Calculated properties

PBEsol predicts that RaBaSe$_{2}$ (space group R$\bar{3}$m) has a formation energy of -2.0 eV per atom.
BLYP gives hexagonal ZrO (space group P-62m) a volume of 14 Å³ per atom. Experimentally, ZrO (Fm-3m) has a volume of 12.33 Å³/atom (diffraction).